GW (G0W0 from r2SCAN) run on chalcostibite CuSbS2 (Pnma) finished: calculated smallest direct gap = 1.61 eV, calculated SOC-corrected band gap = 1.57 eV, calculated minimum vertical band gap in the presence of SOC = 1.58 eV [lab value: smallest direct gap = 1.6 eV (300 K, optical absorption), optical gap = 1.4 eV (taken as an indirect edge, at an unstated temperature, by diffuse reflectance, on a powder)]
G0W0 from r2SCAN, plus r2SCAN's shift by spin-orbit coupling run on PbVO3Cl (Pnma), on the r2SCAN+rVV10 structure finished: calculated smallest direct gap = 3.71 eV [lab value: band gap = 2.25 eV (powder, diffuse reflectance)]